Computed values

* monoclinic Cu₃O₁₂SrV₄ in C2/m, No. 12: PBE+U maximum site-projected spin moment 1.070 μB
* monoclinic C₂MnN₂S₂ in C2/m, No. 12, spins up-up-down: HSE06+D3(BJ) maximum site-projected spin moment 4.484 μB, energy difference ΔE with respect to the FM-initialised solution -29.43 meV per Mn atom; vs experiment: C2MnN2S2 (C2/m): ordered moment 4.02 μB (for Mn, at 1.5 K, by neutron diffraction, on a powder)